Q: What does HSE06 hybrid DFT give for HfSiN$_{2}$O (Cm)?
A: The calculated min. direct gap is 4.443 eV.

Task: estimate the PET-OMat-S+D3(BJ) (machine-learned potential) result for ordered Cd$_{0.5}$Hg$_{0.5}$Cu$_{2}$SiSe$_{4}$ (Pm).
Answer: arithmetic mean of the Voigt and Reuss shear moduli 22.15 GPa and E$_{Hill}$ 59.87 GPa

Task: estimate the DFT (PBEsol) result for La$_{2}$AgGa (P4/mmm) (under 6 GPa pressure).
Answer: length of lattice vector a 3.530 Å, cell parameter along the c axis 7.610 Å, crystallographic density D$_{x}$ 7.976 g/cm3 and mean NN distance 3.123 Å

Task: estimate the r2SCAN meta-GGA result for TaW3 (Ama2).
Answer: volume 16.7 A^3/atom

Q: What does r2SCAN meta-GGA give for ordered CuGa$_{0.5}$In$_{0.5}$Se$_{2}$ (I-4) (biaxially strained by +2.4% in the (001) plane) (remark: doubtful: it includes the strain energy of another functional's geometry)?
A: The energy relative to the unstrained structure is 2.606 meV atom⁻¹.

Q: What does r2SCAN meta-GGA give for MgVAsO6 (Cm) (-0.75% uniaxial strain along [001])?
A: The length of lattice vector a is 9.558 Å, the cell length b is 3.604 Å, the cell parameter along the c axis is 6.529 Å, the crystallographic density D$_{x}$ is 3.737 g/cm3, the mean NN distance is 1.731 Å and the smallest first-neighbour distance of arsenic is 1.650 Å.

Task: estimate the TPSS result for LuYAl2O6 (P-3m1).
Answer: calculated min. direct gap 3.994 eV

Q: What does rev-vdW-DF2 give for ordered W$_{0.75}$Mo$_{0.25}$Se$_{2}$ (P-6m2) (uniaxial [11-20] strain of +1%)?
A: The volume is 20.7 A^3/atom.

Q: What does DFT (PBEsol) give for CuCoNi2Al4 (Pmmm) (+1% uniaxial strain along [010])?
A: The density of states N(E) averaged over approximately E$_{F}$ ± 0.2 eV is 0.457 states/eV per atom, the energy relative to the unstrained structure is 0.365 meV atom⁻¹ and the stress along the uniaxial loading direction (positive for tension) is 1.075 GPa.

Q: What does PBE+U give for MnReO$_{5}$ (Pnma)?
A: The maximum atom-resolved spin moment is 3.960 μB.

Q: What does HSE06@PBE give for GaB$_{5}$N$_{6}$ (P-62m) (biaxially strained by -2.4% in the (11-20) plane)?
A: The calculated min. direct gap is 5.285 eV.

Task: estimate the DFT (PBE) result for ordered Ge$_{0.625}$Si$_{0.375}$ (Amm2) (under 5 GPa pressure).
Answer: volume 21.0 A^3/atom

Q: What does DFT (PBEsol) give for GeSc$_{2}$Se$_{2}$Te$_{2}$ (I-4m2) (biaxially strained by +1.6% in the (001) plane)?
A: The lattice strain Δd/d$_{0}$ of the (001) planes is -0.291 %.

Q: What does DFT (PBE) give for NaMgVO$_{4}$ (Cmcm)?
A: The m$_{h}$* (harmonic average over directions) is 2.529 m_0.

Task: estimate the DFT (PBE) result for monoclinic WO$_{3}$ (P2$_{1}$/c) (uniaxial [001] strain of +1.6%) (remark: doubtful: the cells may differ in a second way, such as a distortion that only some of them made, so their differences needn't come from the stated change).
Answer: CBM effective mass 0.40 m_0
Experimentally, unstrained WO3 (P21/c) has an electron mass of 0.9 m_e (298 K, approximate value).

Task: estimate the DFT (PBE) result for Ba$_{2}$BiTaO$_{6}$ (Pmm2) (biaxially strained by +1.5% in the (001) plane).
Answer: energy relative to the unstrained structure 1.793 meV atom⁻¹ and mean biaxial stress (tension positive) 1.091 GPa

Q: What does revTPSS give for a sheet of CrCl3?
A: The maximum atom-resolved spin moment is 2.838 μB.

Q: What does DFT (PBE) give for AlInMnNi (P4/mmm) (biaxially strained by +3% in the (001) plane)?
A: The length of lattice vector a is 3.014 Å, the cell parameter along the c axis is 13.18 Å, the crystallographic density D$_{x}$ is 7.088 g/cm3, the mean NN distance is 2.638 Å, the smallest first-neighbour distance of manganese is 2.645 Å and the longest center-to-vertex distance in the Mn coordination polyhedron is 3.014 Å.

Q: What does DFT (PBE) give for ordered CaZr$_{0.5}$Ti$_{0.5}$O$_{3}$ (P4/mmm) (in the Sr$_{2}$ZrTiO$_{6}$ lattice)?
A: The mean NN distance is 2.166 Å and the mean distance between the calcium site and the 12 closest atoms is 2.872 Å.

Q: What does r²SCAN+D3(BJ) give for RuO4 (C2/c) (at 2 GPa)?
A: The volume is 13.3 A^3/atom.

Task: estimate the PBE+D3(BJ) result for ScAl$_{2}$B$_{3}$N$_{6}$ (Amm2).
Answer: calculated bandgap energy 1.86 eV

Q: What does DFT-LDA give for BaCaF4 (P4/mmm) (+1% biaxial strain in the (001) plane)?
A: The CBM effective mass is 0.60 m_0.

Q: What does B3LYP give for ordered Hf$_{0.75}$Zr$_{0.25}$O$_{2}$ (C2/c) (remark: doubtful: it includes the strain energy of another functional's geometry)?
A: The total energy with respect to the Amm2-ordered phase is -0.293 meV atom⁻¹.

Q: What does MACE-MPA-0 (machine-learned potential) give for Ba$_{2}$SnAs$_{2}$ (Cmc2$_{1}$) (remark: without LO-TO splitting)?
A: The ω$_{max}$(Γ) is 166 1/cm.

Task: estimate the DFT-LDA result for AsNbO$_{4}$ (Cmmm) (remark: doubtful: the gap is so narrow that the bands may be inverted).
Answer: CBM effective mass 0.19 m_0

Task: estimate the r²SCAN0 result for a 2D sheet of MnBr$_{2}$ (under an in-plane biaxial strain of +1.5%).
Answer: net spin moment 1.67 Bohr magnetons per atom

Q: What does HSE06 hybrid DFT give for Ge$_{6}$SSe$_{3}$Te$_{2}$ (C2/m)?
A: The calculated min. direct gap is 0.261 eV.

Task: estimate the DFT (PBE) result for ZrVZn (P-62c).
Answer: volume 17.4 A^3/atom

Q: What does rev-vdW-DF2 give for BiF$_{5}$ (P6$_{3}$/mmc)?
A: The volume is 17.8 A^3/atom.
In the lab, BiF5 (I4/m) shows a volume of 15.26 Å³/atom (diffraction).

Task: estimate the HSE06@PBE result for Pb$_{2}$HfSnO$_{6}$ (Pmm2) (biaxially strained by +1.2% in the (001) plane).
Answer: calculated min. direct gap 3.672 eV

Q: What does r2SCAN meta-GGA give for TiReSSe$_{3}$ (P3m1) (in the NbReSSe$_{3}$ lattice)?
A: The density of states N(E) averaged over approximately E$_{F}$ ± 0.2 eV is 0.471 states/eV per atom, the spin polarisation in the vicinity of the Fermi level is 48.32 % and the maximum atom-resolved spin moment is 0.568 μB.

Q: What does DFT (PBEsol) give for ordered Ga$_{0.5}$Al$_{0.5}$N (R3m) (+6.75% [11-20]/[1-100] shear strain)?
A: The energy relative to the unstrained structure is 20.43 meV atom⁻¹ and the shear stress component is 8.868 GPa.